Simulation summary

Crystal  Symmetry  System  Method  Remark  Result  observed
AgNiAs  F-43m  -  r2SCAN meta-GGA  -  DOS near EF (about ±0.2 eV) 0.611 states/eV per atom; mean Fermi speed 6.144 10⁵ m/s; GH 7.04 GPa; aggregate Young's modulus Y (VRH) 20.73 GPa; elastic constant C11 147.6 GPa; elastic constant C12 105.6 GPa  -
tetragonal CHN  I4mm  2 GPa  r2SCAN+D3(BJ)  doubtful  mh* (harmonic average over directions) 2.187 m₀  -
AgAlTiTe4  I-4  -  GGA-PBEsol  -  conduction-band effective mass 0.65 m₀  -
cubic ZrO2  Fm-3m  -  GGA-PBEsol  -  minimum optical phonon frequency ω_min at the Γ point (imaginary modes negative) 247.4 cm^-1; direction-averaged optical dielectric constant 5.848; n∞ (orientational average) 2.418; refractive index difference ne − no 0.000  electronic permittivity 4.8 (cubic), refractive index 2.16 (cubic, single crystal, at 589 nm, synthetic cubic zirconia gem); ZrO2 (phase not stated): size of the birefringence 0.07
Mo2InCsO8  P-3m1  -1.2% [11-20] uniaxial strain  HSE06 hybrid DFT  -  calculated band gap 5.8 eV  -
Ni3Sr4P  Pmm2  -  r2SCAN meta-GGA  -  average volume per atom 26 A^3/atom  -
Al3Pt2Co3  R-3m  -  EAM (force field)  -  B0 137 GPa  -
AlAuZn2  P4/mmm  in the Ag2AuAl lattice  r2SCAN meta-GGA  doubtful  mean Fermi speed 11.49 10⁵ m/s  -
C8H4Cl2N2  C2/c  -  r2SCAN+D3(BJ)-ATM  -  calculated band gap 2.8 eV  -
ZnTe  P6422  4 GPa  TASK  -  conduction-band effective mass 0.24 m₀  ZnTe (F-43m) at ambient pressure: electron mass 0.124 m_e (conduction band edge)
Pt9AlSn2  P4/mmm  -  r2SCAN meta-GGA  -  a 3.983 angstrom; c 11.96 angstrom; volumetric mass density 17.67 g/cm^3; mean nearest-neighbor separation 2.777 angstrom  -
NaPuCO5  P63/mmc  +2.4% biaxial strain in the (11-20) plane  GGA-PBEsol  -  a 5.094 angstrom; c 9.524 angstrom; volumetric mass density 5.670 g/cm^3; mean nearest-neighbor separation 1.678 angstrom; shortest Na–neighbor distance in the first coordination shell 2.871 angstrom; maximum first-shell Na–neighbour separation r_max 3.056 angstrom  -
V2Ag3LiK2O8  P-4  under biaxial strain of +1% in the (001) plane  HSE06 hybrid DFT  -  calculated band gap 3.1 eV  -
Ruddlesden-Popper Sr2TiO4  I4/mmm  -  PET-OMat-S (machine-learned potential)  -  average volume per atom 14 A^3/atom  volume 13.58 Å³/atom (diffraction)
PtW8  I4/mmm  -  r2SCAN meta-GGA  -  volumetric mass density 19.31 g/cm^3; mean nearest-neighbor separation 2.713 angstrom; a 9.430 angstrom; c 3.222 angstrom; mean bond length between the W site and its 14 nearest neighbours 2.925 angstrom  -
Hf2MgN  R-3m  relaxed from C2/m  r2SCAN meta-GGA  -  volumetric mass density 9.626 g/cm^3; mean nearest-neighbor separation 2.466 angstrom; a 3.212 angstrom; c 22.89 angstrom; shortest Mg nearest-neighbor distance 3.176 angstrom  -